First-principles data

formula	space group	case	functional	remark	result	experiment
BaMg2(PO4)2	R-3	electrons	HSE06+SOC	-	Seebeck coefficient α for a doping density of 1e+18/cm³ at 900 K -529 μV/K; Seebeck coefficient α for a doping density of 1e+19/cm³ at 900 K -333 μV/K; Seebeck coefficient α for a doping density of 1e+20/cm³ at 900 K -152 μV/K	-
La$_2$O$_7$Zr$_2$	Fd$\bar{3}$m	p-type transport	r2SCAN+SOC	-	Seebeck coefficient α for a doping density of 1e+18/cm³ at 900 K 822 μV/K; Seebeck coefficient α for a doping density of 1e+19/cm³ at 900 K 624 μV/K; Seebeck coefficient α for a doping density of 1e+20/cm³ at 900 K 425 μV/K; Seebeck coefficient α for a doping density of 1e+21/cm³ at 900 K 227 μV/K	-
AgGaLa$_2$S$_5$	Cmc2$_1$	-	r2SCAN	without LO-TO splitting	highest-frequency Γ mode without LO–TO splitting 375 cm-1	-
NiAs-type PtSn	P63/mmc	-	PBEsol+SOC	-	phonon energy at 50% accumulation of the 77 K electrical resistivity 8.1 meV	-
AlSe	P6$_3$/mmc	calculated at 300 K	r2SCAN+rVV10	-	wavenumber below which modes carry 50% of the heat in a polycrystal with 100 nm grains 85 cm-1; wavenumber below which modes carry 90% of the heat in a polycrystal with 100 nm grains 121 cm-1	-
α-Na$_2$S$_2$	-	p-type transport	HSE06+SOC	-	(PF/τ)_max (300 K, abs(S) ≥ 100 μV/K) 11 ×10¹⁰ W/(m K² s)	-
Be$_2$CuGaTe$_4$	I$\bar{4}$2m	-	r2SCAN+rVV10	-	average self-force constant of Cu 83 N/m; average self-force constant of Be 94 N/m; average self-force constant of Ga 141 N/m; average self-force constant of Te 142 N/m	-
Ruddlesden–Popper antiperovskite Br$_3$Li$_7$O$_2$	-	-	r2SCAN	-	E$_f$ -1.84 eV per atom	-
Ge$_2$O$_{12}$STa$_2$	Cc	-	r2SCAN	signs depend on the cell's orientation	piezoelectric matrix element e$_{31}$ (stress-charge form) -0.36 C/m²; piezoelectric matrix element e$_{32}$ (stress-charge form) -0.31 C/m²; piezoelectric matrix element e$_{33}$ (stress-charge form) -0.14 C/m²; piezoelectric matrix element e$_{35}$ (stress-charge form) 0.17 C/m²	-
LaO$_7$Ti$_3$	P2$_1$/m	-	r2SCAN+U	-	phonon cutoff frequency 821 cm-1; highest Γ-point LO phonon wavenumber 802 cm-1; DOS-weighted average phonon frequency ω$_{av}$ 357 cm-1; Debye temperature from the mean phonon frequency 686 K; widest phononic band gap 0 cm-1; energy of zero-point lattice vibrations 66.5 meV atom⁻¹	-
SnP2Se3S3	R3	holes	HSE06+SOC	-	Seebeck coefficient α for a doping density of 1e+18/cm³ at 600 K 693 μV/K; Seebeck coefficient α for a doping density of 1e+19/cm³ at 600 K 495 μV/K; Seebeck coefficient α for a doping density of 1e+20/cm³ at 600 K 297 μV/K; Seebeck coefficient α for a doping density of 1e+21/cm³ at 600 K 108 μV/K	-
Rb2CO3	P21/c	holes	HSE06+SOC	The holes are so heavy that they may hop rather than move in bands, which the calculation assumes	Seebeck coefficient α for a doping density of 1e+18/cm³ at 900 K 829 μV/K; Seebeck coefficient α for a doping density of 1e+19/cm³ at 900 K 631 μV/K; Seebeck coefficient α for a doping density of 1e+20/cm³ at 900 K 432 μV/K; Seebeck coefficient α for a doping density of 1e+21/cm³ at 900 K 230 μV/K	-
Cd4Se3S	Pmn21	-	r2SCAN and r2SCAN+rVV10	signs depend on the cell's orientation	r$_{33}$^el 2.62 pm/V; r$_{23}$^el -1.26 pm/V; r$_{13}$^el -1.25 pm/V; r$_{51}$^el -1.23 pm/V; r$_{42}$^el -1.24 pm/V	-
GeS$_2$	I$\bar{4}$2d	-	r2SCAN	-	CBM shift per unit temperature at 300 K excluding lattice expansion -0.74 meV/K; zero-point shift ΔE$_{CBM}$ excluding lattice expansion -170 meV; phonon-induced CBM shift at T = 300 K in a fixed cell -309 meV	-
O$_4$WZn	P2$_1$/c	p-type transport	HSE06+SOC	-	(PF/τ)_max (300 K, abs(S) ≥ 100 μV/K) 3.7 ×10¹⁰ W/(m K² s); (PF/τ)_max (600 K, abs(S) ≥ 100 μV/K) 21 ×10¹⁰ W/(m K² s)	-
AgBaLaSTe$_2$	Cmcm	-	r2SCAN+rVV10	-	root-mean-square displacement of Ag along one axis at 298 K 0.128 Å; root-mean-square displacement of Ba along one axis at 298 K 0.107 Å; root-mean-square displacement of La along one axis at 298 K 0.092 Å; root-mean-square displacement of Te along one axis at 298 K 0.100 Å; root-mean-square displacement of S along one axis at 298 K 0.099 Å	-
O$_5$SbV	C2/c	free carriers (electrons)	HSE06+SOC	-	Seebeck coefficient α for a doping density of 1e+18/cm³ at 600 K -610 μV/K; Seebeck coefficient α for a doping density of 1e+19/cm³ at 600 K -412 μV/K; Seebeck coefficient α for a doping density of 1e+20/cm³ at 600 K -221 μV/K; Seebeck coefficient α for a doping density of 1e+21/cm³ at 600 K -72 μV/K	-
ScF3	R-3c	electrons	HSE06+SOC	-	Seebeck coefficient α for a doping density of 1e+18/cm³ at 900 K -851 μV/K; Seebeck coefficient α for a doping density of 1e+19/cm³ at 900 K -653 μV/K; Seebeck coefficient α for a doping density of 1e+20/cm³ at 900 K -454 μV/K; Seebeck coefficient α for a doping density of 1e+21/cm³ at 900 K -256 μV/K	-
ClCsO$_3$	R3m	-	HSE06	-	electronic contribution to the dielectric constant 2.38; refractive index n 1.54; double refraction 0.100; normal-incidence reflectance below the band gap 0.046; optical polarizability 7.39 Å³ per formula unit	refractive index = 1.508 (powder, at 589 nm, along c, grain immersion in white light)
Ca$_2$NPZn	P2$_1$/m	-	r2SCAN+SOC	-	intrinsic electron or hole concentration at 600 K 1.4e+15 cm⁻³; intrinsic electron or hole concentration at 900 K 1.2e+17 cm⁻³	-
O$_2$Pd	R$\bar{3}$m	calculated at 300 K	r2SCAN+rVV10	-	wavenumber below which modes carry 50% of the heat in a polycrystal with 100 nm grains 162 cm-1; wavenumber below which modes carry 90% of the heat in a polycrystal with 100 nm grains 302 cm-1	-
W3MoSe6S2	P3m1	holes	HSE06+SOC	-	Seebeck coefficient α for a doping density of 1e+18/cm³ at 900 K 266 μV/K; Seebeck coefficient α for a doping density of 1e+19/cm³ at 900 K 405 μV/K; Seebeck coefficient α for a doping density of 1e+20/cm³ at 900 K 222 μV/K; Seebeck coefficient α for a doping density of 1e+21/cm³ at 900 K 84 μV/K	-
FeSe$_4$V$_2$	Cm	calculated at 300 K	r2SCAN	-	a-axis lattice thermal conductivity 2.4 W/m·K; b-axis lattice thermal conductivity 3.5 W/m·K; κ$_{ph}$ ∥ c 2.3 W/m·K	-
CsLaS2	R-3m	holes	HSE06+SOC	-	Seebeck coefficient α for a doping density of 1e+18/cm³ at 600 K 781 μV/K; Seebeck coefficient α for a doping density of 1e+19/cm³ at 600 K 583 μV/K; Seebeck coefficient α for a doping density of 1e+20/cm³ at 600 K 387 μV/K; Seebeck coefficient α for a doping density of 1e+21/cm³ at 600 K 201 μV/K	-